orthorhombic arsenic dioxide (Pmna, No. 53) (at 1.5 GPa) was studied in r2SCAN+D3(BJ), where its average volume per atom equals 12.7 Å3/atom. Experiment gives AsO2 (Pnma) at ambient pressure a volume of 13.63 Å³/atom (diffraction).